Computed values

Calculations on GeSi4C5 in R3m with GFN1-xTB (tight binding) yield an electron effective mass of 0.43 m₀. Calculations on Zn4SiGe3N8 in P1 with r2SCAN+D3(BJ) yield a theoretical lowest direct band-gap energy E_dir of 2.493 eV. Calculations on trigonal Co1 I2 in P-3m1 (under 2 GPa) with LDA (VWN) yield a magnetization M of 0.33 Bohr magnetons per atom. Calculations on hexagonal ordered Cd0.5Mg0.5Se in P-6m2 with rev-vdW-DF2 yield a volumetric mass density of 4.059 g/cc, a mean nearest-neighbor separation of 2.566 Å, a unit-cell parameter a of 4.390 Å, a c lattice constant of 14.45 Å and an average Se-site bond length (first coordination sphere) of 2.598 Å. Calculations on LiBaH3 in Pm-3m with DFT (PBEsol) (remark: without LO-TO splitting) yield a highest phonon wavenumber at q = 0 (without LO–TO splitting) of 932 1/cm. With DFT (PBE), we obtain for rhombohedral As1 F1 Hg2 in R3m (under 2 GPa) a unit-cell parameter a of 4.449 Å, a c lattice constant of 17.23 Å, a volumetric mass density of 8.352 g/cc, a mean nearest-neighbor separation of 2.524 Å, a minimum first-shell coordination distance d_min of As of 2.563 Å and a longest As–neighbour distance in the first coordination sphere of 2.577 Å. Calculations on trigonal B1 Bi4 Ga1 In2 in P3m1 with PET-OMat-S (machine-learned potential) yield a B0 of 36 GPa. Calculations on trigonal S2 Ti1 in P-3m1 with PBE+D3(BJ) yield a volume per atom of 17.9 A^3/atom. Experiment gives it a volume of 19.14 Å³/atom (diffraction). With DFT (r2SCAN), we obtain for cubic BaTiO3 a formation energy from the elements of -3.40 eV/atom. In the lab, BaTiO3 (P4mm) shows a formation enthalpy of -1659.8 kJ/mol, or -3.4405 eV/atom (298 K). Calculations on monoclinic Ca1 O6 V2 in C2/m (under 6 GPa) with PET-OMat-S (machine-learned potential) yield a volume per atom of 12.0 A^3/atom. Calculations on orthorhombic S5 Ta2 in Cmmm (under 1.5 GPa) with DFT (r2SCAN) yield a volume per atom of 24.1 A^3/atom. With PBE+D3(BJ), we obtain for trigonal O1 S3 Zn4 in P3m1 ((0001) in-plane biaxial strain of +2%) a volume per atom of 18.3 A^3/atom. Calculations on monoclinic ordered ZnS0.25Se0.75 in Cm with PET-MAD-S 1.6 (machine-learned potential) yield a volume per atom of 22.0 A^3/atom. Calculations on a 2D sheet of Bi2 S1 Te2 (in-plane strain: +1%, biaxial) with PET-OMAD-S+D3(BJ) (machine-learned potential) yield a strain-induced change in total energy of 1.340 meV atom⁻¹ and an avg. in-plane σ2D (tension > 0) of 0.708 N/m. With DFT-LDA, we obtain for PbGe in F-43m a DOS within ~0.2 eV of EF of 0.209 states/eV per atom and a mean Fermi speed of 8.159 10⁵ m/s. With DFT (PBEsol), we obtain for monoclinic C7 Ge5 in Cm (under 4 GPa) a volume per atom of 11.7 A^3/atom. With DFT (PBE), we obtain for cubic Au1 Be1 in Pm-3m a theoretical E_gap of 0.00 eV. Measurements on Au1 Be1 (P213) find a band gap of 0 eV (a metal, no gap). With DFT (PBE), we obtain for tetragonal Ag1 Br6 Rb2 Sc1 in I4/mmm a theoretical E_gap of 2.75 eV. Calculations on 3R-AgNiO2 in R-3m (ε = -2.4% along [11-20], all other strain components zero) with DFT (PBE) yield a mean nearest-neighbor separation of 1.979 Å, a minimum first-shell coordination distance d_min of Ni of 1.937 Å and a longest Ni–neighbour distance in the first coordination sphere of 1.980 Å. With r2SCAN+D4, we obtain for InGaSSe in P-6m2 a volume per atom of 25.6 A^3/atom. Calculations on hexagonal F1 Ga1 Hf1 N2 in P-6m2 with r2SCAN+rVV10 yield a formation energy from the elements of -1.43 eV/atom. With optB88-vdW, we obtain for VGe2Sb in P3m1 a DOS within ~0.4 eV of EF of 0.662 states/eV per atom. With revPBE, we obtain for trigonal Co1 Ni2 Si6 in P-3m1 ((0001) in-plane biaxial strain of +0.75%) a DOS within ~0.2 eV of EF of 0.214 states/eV per atom, a strain-induced change in total energy of 1.583 meV atom⁻¹ and an avg. in-plane stress (+ = tension) of 2.290 GPa. With DFT (PBEsol), we obtain for orthorhombic Ti2 W5 in Fmmm (+0.75% axial strain in the [001] direction) a longest W–neighbour distance in the first coordination sphere of 2.752 Å and a mean lateral strain ε_lat of -0.217 %. With MACE-MPA-0 (machine-learned potential), we obtain for Pb3Sn2S2Se3 in R3m (-1.5% biaxial strain in the (001) plane) a volume per atom of 27.7 A^3/atom. With DFT-LDA, we obtain for monoclinic Fe1 O6 V2 in C2/m a magnetization M of 0.44 Bohr magnetons per atom. Calculations on rhombohedral Cu1 In1 O3 in R3m (-0.8% axial strain in the [0001] direction) with DFT (PBEsol) yield a unit-cell parameter a of 3.410 Å, a c lattice constant of 16.83 Å, a volumetric mass density of 6.652 g/cc, a mean nearest-neighbor separation of 1.936 Å, a minimum first-shell coordination distance d_min of In of 2.154 Å and a longest In–neighbour distance in the first coordination sphere of 2.224 Å. With rev-vdW-DF2, we obtain for cubic K3Bi (ε = +2% along [110], all other strain components zero) a strain-induced change in total energy of 1.307 meV atom⁻¹ and a uniaxial tensile stress (negative in compression) of 0.493 GPa. Calculations on 1T-HfSe2 in P-3m1 (+1% biaxial strain in the (0001) plane, other dimensions held) with vdW-DF2 yield an electron effective mass of 0.62 m₀. Calculations on monoclinic Ga3 Gd1 O6 in Cm with MACE-MPA-0 (machine-learned potential) yield a min. optical phonon freq. at Γ (imag. as negative) of 53.21 1/cm. Calculations on monoclinic Al1 Ga1 In4 N6 in Cm (+1% axial strain in the [001] direction) with HSE06@PBE yield a theoretical E_gap of 1.31 eV. With DFT (PBEsol), we obtain for hexagonal Ag3 Cd1 in P6_3/mmc (+2% axial strain in the [11-20] direction) a DOS within ~0.2 eV of EF of 0.233 states/eV per atom, a strain-induced change in total energy of 1.833 meV atom⁻¹ and a uniaxial tensile stress (negative in compression) of 1.594 GPa.